Computed values

## indium (I-43d)
PBEsol results
volume: 25.7 Å³/atom
experiment: In (I4/mmm): volume = 25.49 Å³/atom (diffraction)

## GeSb2STe3 (R3m)
LDA results
volume: 27.5 Å³/atom

## cupric oxide (P4_2/mmc)
PBEsol results
volume: 10.8 Å³/atom
experiment: CuO (C2/c): volume = 9.85 Å³/atom (diffraction)

## Sb2SeTe2 (R3m)
PET-OMAD-S+D3(BJ) (machine-learned potential) results
volume: 27.8 Å³/atom
experiment: Sb2SeTe2 (R-3m): volume = 30.32 Å³/atom (302 K, diffraction)

## IrPtSi2 (P21/m)
PBE results
volume: 14.9 Å³/atom

## InGaAlN3 (P2_1)
PET-OMat-S (machine-learned potential) results
volume: 12.6 Å³/atom

## GeSiN2O (P2_1)
AM05 results
volume: 13.0 Å³/atom

## In3P2As (I4/mmm)
PBEsol results
volume: 21.0 Å³/atom

## ordered Si0.375Ge0.625 (Cm)
PBEsol results
volume: 22.7 Å³/atom

## HfTiS4 (P21212)
PBE results
volume: 20.9 Å³/atom

## HgMgZn2S2Se2 (P1)
PBE results
volume: 24.2 Å³/atom

## magnesium thioaluminate (Fd-3m)
PBE results
volume: 19.2 Å³/atom
experiment: MgAl2S4 (Pnma): volume = 19.10 Å³/atom (diffraction)

## GaBAl6N8 (Cm)
PET-OMAD-S (machine-learned potential) results
volume: 10.0 Å³/atom

## CsNaF3 (Pm-3m)
SCAN results
volume: 17.2 Å³/atom

## silica (I4_1/amd)
PBEsol results
volume: 8.7 Å³/atom
experiment: SiO2 (P3221): volume = 12.56 Å³/atom (diffraction)

## SnGeSi4O12 (C2)
PBEsol results
volume: 13.6 Å³/atom

## Na3In2CoO6 (C2/m)
r2SCAN results
volume: 11.4 Å³/atom

## SbPO4 (P21/m)
PBE+D4 results
volume: 13.6 Å³/atom

## Li2CoAlO4 (C2/m)
PBEsol results
volume: 8.0 Å³/atom

## Heusler FeCo2In
PET-OMat-S (machine-learned potential) results
volume: 13.3 Å³/atom
experiment: volume = 11.67 Å³/atom (diffraction)

## HfZrSSe3 (Pm)
PBE+D3(BJ) results
volume: 23.7 Å³/atom

## gallium phosphide
PBEsol results
volume: 20.1 Å³/atom
experiment: volume = 20.24 Å³/atom (diffraction)

## In2SeS (P63mc)
PBE+D3(BJ) results
volume: 27.8 Å³/atom

## ordered CdS0.8Se0.2 (Imm2)
r2SCAN results
volume: 26.1 Å³/atom